Calculated properties

Within GGA-PBEsol, the (110) surface of Ga2AsBi (I-42d) (19.1 Å film) is found to have a calculated band gap of 0.18 eV. Within MS1, the (110) surface of CaMoO4 (I41/amd) (5.2 Å film) is found to have a calculated band gap of 4.46 eV. In the lab, bulk CaMoO4 (tetragonal scheelite, I41/a) shows a band gap of 4.5 eV (single crystal, optical absorption). Substitutional Pd on the Co site in Nb₃Mo₃CoAl (R3) (1 in every 4 substituted) was studied in SOGGA (remark: doubtful: it includes the strain energy of another functional's geometry), where its substitution energy E_sub equals -0.36 eV. A neutral Ru vacancy in Sc3RuPd2 (P4/mmm) (24-atom cell) was studied in r2SCAN meta-GGA, where its density of states within about 0.4 eV of the Fermi energy equals 0.536 states/eV per atom. The (100) surface of Si₂CGe (Fmm2) (slab thickness = 7.0 Å) was studied in GGA-PBEsol, where its calculated band gap equals 0.66 eV. The (10-10) surface of Mg6La2Ge3 (P-62m) (14.2 Å film) was studied in r2SCAN+SOC, where its density of states within about 0.2 eV of the Fermi energy equals 0.363 states/eV per atom. Within HSE06 hybrid DFT, the (110) surface of KNa2P (Fm-3m) (12.7 Å film) is found to have a surface energy σ of 0.43 J m-2. The (11-20) surface of Ga₄BAs₄Sb (R3m) (slab thickness = 7.9 Å) was studied in BEEF-vdW, where its calculated band gap equals 0.84 eV. Within r2SCAN+D3(BJ), MgYScPd₃ (I4/mmm) is found to have an E_form of -0.84 eV/atom. Ca₂MgRh₂ (C2/m) was studied in GGA-PBEsol, where its density of states within about 0.4 eV of the Fermi energy equals 0.567 states/eV per atom, its shear modulus (VRH average) equals 29.03 GPa, its polycrystalline Young's modulus (Hill) equals 76.42 GPa, its ν_VRH equals 0.316, its longitudinal wave velocity of the polycrystalline aggregate equals 4.670 km s⁻¹ and its polycrystalline shear wave velocity equals 2.421 km s⁻¹. Ag₂CdSiS₃Te (Cm) was studied in rev-vdW-DF2, where its average electron effective mass equals 0.14 m₀. Substitutional As on the Se site in HfSeTe (C2/m) (1 in every 12 substituted) was studied in rVV10, where its density of states within about 0.4 eV of the Fermi energy equals 0.195 states/eV per atom. The (010) surface of Ag₅F₆ (C2/m) (slab thickness = 9.7 Å) was studied in HISS, where its work function φ equals 6.61 eV. Sc4Ag2ZnGa (R-3m) was studied in MACE-MPA-0 (machine-learned potential), where its wavenumber of the lowest-lying optical phonon at the Brillouin zone centre (negative if imaginary) equals 57.59 cm⁻¹. Within r2SCAN meta-GGA, a neutral Rh vacancy in Rh₂Cu₅ (P-1) (simulation box of 28 atoms) is found to have an average outward movement of the atoms coordinating the defect site of -0.040 Å and a max. displacement of host atoms of 0.069 Å. TaFe₄Al₃ (P4/mmm) was studied in PET-OMat-S (machine-learned potential), where its B0 equals 184 GPa. The (010) surface of InAlPSb (Cc) (slab thickness = 8.5 Å) was studied in r2SCAN meta-GGA, where its conduction band minimum below the vacuum level equals 3.87 eV. The (100) surface of BaPt₂Zn₄ (P4₂/mnm) (slab thickness = 3.9 Å) was studied in MACE-MPA-0 (machine-learned potential), where its surface energy σ equals 0.92 J m-2. Pt₄GaSn (P4/mmm) was studied in HSE06 hybrid DFT (remark: doubtful: it includes the strain energy of another functional's geometry), where its E_form equals -0.56 eV/atom. Within r2SCAN+rVV10, SrNiGa3 (I4mm) is found to have a density of states within about 0.4 eV of the Fermi energy of 0.473 states/eV per atom. Within HSE06 hybrid DFT, a neutral Pb-on-Ca antisite defect in a sheet of Ca₂PbBr₆ (simulation box of 27 atoms) is found to have a separation of the outermost nuclei along the surface normal of 3.323 Å, an average outward movement of the atoms coordinating the defect site of 0.120 Å and a max. displacement of host atoms of 0.166 Å. Si substituting for P in Ba2AuP (R3m) (1 in 7) was studied in HSE06 hybrid DFT, where its calculated largest energy gap near the Fermi level equals 0.671 eV, its calculated energy gap between occupied and unoccupied states equals 0.671 eV, its net spin magnetisation per cell equals 1 μB and its largest local spin magnetic moment μ_spin equals 0.139 μB. Substitutional O on the F site in CsHgFCl₂ (P2₁/m) (1 in every 6 substituted) was studied in GGA-PBEsol (remark: doubtful: two programs disagree under PBEsol), where its largest local spin magnetic moment μ_spin equals 0.645 μB. Within DFT-LDA, the (100) surface of Ba2Sr2P2O (I4/mmm) (9.6 Å film) is found to have a surface energy σ of 0.74 J m-2. Within r2SCAN meta-GGA, TlAsP₂Se₆ (P2₁) is found to have a hole effective mass (harmonic mean over directions) of 1.316 m₀. Within M08-HX, a neutral Cu-on-Ga antisite defect in Cu₂GaAlO₄ (Pmma) (simulation box of 32 atoms) is found to have a net spin magnetisation per cell of 2 μB and a largest local spin magnetic moment μ_spin of 1.079 μB. Within HSE06 hybrid DFT, the (110) surface of Ni4CuAl5 (P4/mmm) (8.2 Å film) is found to have a work function φ of 4.78 eV. Within PET-OMAD-S (machine-learned potential), La₂AgSi₂ (C2/m) (remark: without LO-TO splitting) is found to have a highest phonon wavenumber at q = 0 (without LO–TO splitting) of 381 cm⁻¹. A neutral Al-on-Ag antisite defect (5-fold site) in BaAg₂Al₂ (P4/nmm) (simulation box of 30 atoms) was studied in GGA-PBEsol, where its density of states within about 0.4 eV of the Fermi energy equals 0.581 states/eV per atom. Sr₂Cu₇AgAs₄ (C2/m) (dopants on nearby sites) was studied in SOGGA11, where its density of states within about 0.4 eV of the Fermi energy equals 0.241 states/eV per atom. Within PET-OMat-S (machine-learned potential), a neutral S vacancy (site 8 of 9) in Hf₄ZrS₉Te (P3m1) (45-atom supercell, referenced to the pure elements) (remark: doubtful: it includes the strain energy of another functional's geometry) is found to have a formation energy E_f of 2.82 eV. A neutral Cu vacancy in TaPt₉Cu₂ (P4/mmm) (24-atom supercell, referenced to the pure elements) was studied in r2SCAN meta-GGA, where its formation energy E_f equals 1.02 eV.